First-principles data

* CsCl-type IrAl: PBEsol formation energy per atom -0.93 eV atom⁻¹ [expt.: formation enthalpy -185 kJ/mol (give or take 0.018, by direct synthesis calorimetry)]
* V2In2C (space group P6_3/mmc): PBEsol formation energy per atom -0.32 eV atom⁻¹
* Ag7Cu (space group Pmmm): r2SCAN formation energy per atom 0.04 eV atom⁻¹
* RbCaSbBr6 (space group P-31m): r2SCAN+rVV10 (remark: doubtful: it includes the strain energy of another functional's geometry) formation energy per atom -1.63 eV atom⁻¹
* InGa3PAs3 (space group P3m1): HSE06 (remark: doubtful: it includes the strain energy of another functional's geometry) formation energy per atom -0.40 eV atom⁻¹
* RuCuAl4 (space group C2/m): HSE06 formation energy per atom -0.45 eV atom⁻¹
* IrSnS4 (space group P2/m): HSE06+D3(BJ) formation energy per atom -0.57 eV atom⁻¹
* Mg3SSe2 (space group Immm): HSE06 formation energy per atom -1.45 eV atom⁻¹
* YLa2O4Cl (space group P4/mmm): PBEsol formation energy per atom -3.32 eV atom⁻¹
* ScAl2B6 (space group P6/mmm): r2SCAN formation energy per atom -0.34 eV atom⁻¹
* CBr3F (space group Pnma): rVV10 formation energy per atom -0.49 eV atom⁻¹
* Mg2In2S3Te2 (space group P-3m1): r2SCAN (remark: doubtful: it includes the strain energy of another functional's geometry) formation energy per atom -0.97 eV atom⁻¹
* Ca4Ir4Ga2SiGe (space group I4mm): PET-OMat-S (machine-learned potential) formation energy per atom -0.67 eV atom⁻¹
* CaSnCl6 (space group R-3): SCAN (remark: doubtful: it includes the strain energy of another functional's geometry) formation energy per atom -1.71 eV atom⁻¹
* Ti4Ru3Cu (space group C2/m): r2SCAN formation energy per atom -0.63 eV atom⁻¹
* InAl5As5Sb (space group Cm): PBEsol formation energy per atom -0.32 eV atom⁻¹
* Mg6FeS6O2 (space group I4/mmm): TM formation energy per atom -1.40 eV atom⁻¹
* RhAgCu2 (space group Pmm2): WC formation energy per atom 0.14 eV atom⁻¹
* Ni4Mo3WO16 (space group C2): PBEsol formation energy per atom -1.65 eV atom⁻¹
* CaIn2SnO6 (space group R-3): LDA (remark: doubtful: it includes the strain energy of another functional's geometry) formation energy per atom -2.31 eV atom⁻¹
* TaTi3Al8 (space group Cm): rMS-RPBEl (remark: doubtful: it includes the strain energy of another functional's geometry) formation energy per atom -0.38 eV atom⁻¹
* RhCu7 (space group Fm-3m): PBEsol formation energy per atom 0.01 eV atom⁻¹
* Cu6Pb (space group R-3m): BEEF-vdW formation energy per atom 0.15 eV atom⁻¹
* Cs2MgPbP2 (space group P-4m2): r2SCAN formation energy per atom -0.42 eV atom⁻¹
* Cu2TeBr6 (space group R-3): PBEsol+D3 (remark: doubtful: it includes the strain energy of another functional's geometry) formation energy per atom -0.51 eV atom⁻¹
* Ga2Al2PSb3 (space group C2): r2SCAN formation energy per atom -0.31 eV atom⁻¹
* Pd4ZnO8 (space group R-3m): SevenNet-l3i5 (machine-learned potential) formation energy per atom -0.39 eV atom⁻¹
* SrBi2S4 (space group R-3m), R-3m order with 20% unlike pairs: r2SCAN+D3(BJ) formation energy per atom -0.84 eV atom⁻¹
* Sr2P2O5 (space group Immm): mBEEF formation energy per atom -2.11 eV atom⁻¹
* HfSc3Zn2Al6 (space group R3m): PET-OMat-S (machine-learned potential) formation energy per atom -0.46 eV atom⁻¹
* GaSeS (space group P1): PBEsol formation energy per atom -0.46 eV atom⁻¹
* Ir2Co3Rh (space group Pmm2): MACE-MPA-0 (machine-learned potential) formation energy per atom 0.06 eV atom⁻¹